1. BeCd4Te5 (R3m, no. 160), uniaxially strained by +2% along [0001], zero transverse strain: HSE06 calculated direct gap E_g,dir 1.602 eV
2. ZnFe6Ge (P4/mmm, no. 123): LDA mean atomic volume 11 Å3/atom
3. ZrNi3 (Fmmm): PET-OMat-S (machine-learned potential) mean atomic volume 13 Å3/atom; vs observed: ZrNi3 (P63/mmc): volume 13.27 Å³/atom (diffraction)
4. GaCd2AgSe4 (I-42m, no. 121): rSCAN (remark: doubtful: it includes the strain energy of another functional's geometry) formation energy per atom -0.6 eV atom⁻¹
5. Li2GaRhO4 (P2/m): N12 mean high-frequency relative permittivity 4.936, n_avg (long-wavelength limit, mean over directions) 2.222
6. alpha-ZnP2, biaxially strained by +3% in the (001) plane: r²SCAN a 5.211 Å, unit cell dimension c 18.04 Å, crystal density 3.453 g/cm3, nearest-neighbor distance averaged over all atoms 2.247 Å, d_min(P–first shell) 2.188 Å, maximum first-shell bond length around phosphorus 2.440 Å; vs observed: unstrained ZnP2 (tetragonal, P41212): a = 5.07, c = 18.65 Å, density 3.51 g/cm³
7. ZrBaN2 (I-42d, no. 122): r²SCAN formation energy per atom -1.5 eV atom⁻¹
8. Lu8Si5C (I-4): PBEsol calculated E_gap 0.0 eV
9. WRuIr2 (I-4m2): PET-OMat-S (machine-learned potential) formation energy per atom -0.2 eV atom⁻¹
10. AlB2P2As (I-4m2): PBEsol frequency of the lowest Γ-point optical mode (negative values denote imaginary frequencies) 143.0 1/cm, isotropic average of the lattice thermal conductivity tensor at room temperature 115.3 W m⁻¹ K⁻¹, κ_L perpendicular to c at room temperature 137.3 W m⁻¹ K⁻¹, lattice thermal conductivity (κ_xx + κ_yy + κ_zz)/3 at room temperature with one isotope per element 117.4 W m⁻¹ K⁻¹
11. W4TiSc (F-43m, no. 216): BEEF-vdW formation energy per atom 0.1 eV atom⁻¹
12. CuCoWTi (Pmmm, no. 47), uniaxially strained by -1% along [001]: OFR2 average DOS within approximately ±0.2 eV of the Fermi level 0.877 states/eV per atom, ⟨v_F⟩ 3.753 10⁵ m/s, E(ε) − E(0) 0.483 meV per atom, uniaxial stress (tension positive) -1.085 GPa
13. TaO (R-3m, no. 166): AM05 frequency of the lowest Γ-point optical mode (negative values denote imaginary frequencies) 171.4 1/cm
14. AlZn3Ni4 (I4/mmm, no. 139): SevenNet-l3i5 (machine-learned potential) B_0 156 GPa
15. GePb2Te3 (P-3m1), at 6 GPa: LDA calculated direct gap E_g,dir 0.290 eV
16. beta-TaNO (P21/c), +1% biaxial strain in the (001) plane: vdW-DF2 mean atomic volume 12 Å3/atom; vs observed: unstrained TaNO (P21/c): volume 10.76 Å³/atom (diffraction)